NaO₆TeV [P1, triclinic], spin polarization neglected by r2SCAN => crystallographic density Dx 3.92 g cm⁻³, crystal binding energy relative to isolated atoms 4.57 eV/atom
MoBr3 [Pmmn] by r²SCAN+D4 => crystallographic density Dx 4.72 g cm⁻³, ΔE vs. competing phases -73 meV atom⁻¹; vs experiment: MoBr3 (phase not stated): density = 4.89 g/cm³
CaHfF6 [Fm-3m] by r2SCAN => electronic contribution to the dielectric constant from r2SCAN 1.88
CsNa₂Sb [Fm3̄m, cubic] by AFQMC on the volume (with the RPA's size correction and r²SCAN+rVV10's curve) => volume from auxiliary-field quantum Monte Carlo 32.07 Å3/atom, bulk modulus from auxiliary-field quantum Monte Carlo 19 GPa
Bi₂F₆IRb [C2, monoclinic] by HSE06 => calculated band-gap energy 3.86 eV
BrCaHO [P6₃mc, hexagonal] by HSE06 => calculated band-gap energy 5.80 eV
Ca₂Co₃NaO₉ [P3̄c1, trigonal] by r2SCAN => enthalpy of formation -1.64 eV/atom
Ba₃P₁₄ [C2/m, monoclinic] by r²SCAN+rVV10 => crystallographic density Dx 3.04 g cm⁻³, crystal binding energy relative to isolated atoms 3.83 eV/atom
Br₂HfSe [C2/m, monoclinic] by DD-r²SCANH with spin-orbit coupling => excess of the smallest direct bandgap over the fundamental bandgap at the DD-r2SCANH level 0.16 eV
CrO₅V [Cc, monoclinic] by r²SCAN+U => maximum atomic magnetic moment μ_max 0.79 μ_B, saturation magnetisation μ_0M_s 0.00 T, E(lowest non-FM order) − E(FM) -1.3 meV per magnetic atom
hexagonal MoTe₂ by r²SCAN+D4 => enthalpy of formation -0.31 eV/atom; vs experiment: MoTe2 (P21/m): formation enthalpy = -84 kJ/mol (powder, 298.15 K, quoted from O'Hare and Hope)
Ta3SiB5 [Cmcm] by PBE => magnetization M 0.00 μB per atom
Cu₂FeGaS₄ [P222₁, orthorhombic] by r2SCAN => volume 18.4 Å3/atom
CoFeGeRu [F4̄3m, cubic] by r2SCAN => shear modulus of elasticity 82 GPa, Young's modulus (Y) 218 GPa
Cd₄CsSb₃ [R3̄m, rhombohedral] by r²SCAN+rVV10 => crystallographic density Dx 6.04 g cm⁻³, ΔE vs. competing phases 23 meV atom⁻¹, crystal binding energy relative to isolated atoms 2.07 eV/atom, electronic density of states at the Fermi level N(EF) 0.03 per eV per atom
CrGaS₂ [R3m, rhombohedral] by r²SCAN+rVV10 => magnetization M 0.76 μB per atom
Zr2Ni2In [P42/mnm] by r2SCAN => enthalpy of formation -0.55 eV/atom
Li3Y3P4 [R-3m] by r2SCAN => enthalpy of formation -1.44 eV/atom
LiO₄SbZn [C2/m, monoclinic] by r2SCAN => volume 10.6 Å3/atom
CaI₃Rb [Pnma, orthorhombic] by PBE => enthalpy of formation -1.60 eV/atom
Sr3Fe2O5 [Immm] by HSE06+D3 => calculated band-gap energy 2.07 eV
Zr5BeSn3 [P63/mcm] by PBEsol => crystallographic density Dx 7.51 g cm⁻³, electronic density of states at the Fermi level N(EF) 0.71 per eV per atom
Lu₂Pd₂Tl [P4/mbm, tetragonal] by r2SCAN => volume 21.0 Å3/atom
KFe4Bi12 [Im-3] by r2SCAN => maximum atomic magnetic moment μ_max 2.80 μ_B, saturation magnetisation μ_0M_s 0.24 T, spin polarization ratio at the Fermi energy (absolute value) 26 %, E(lowest non-FM order) − E(FM) 9 meV per magnetic atom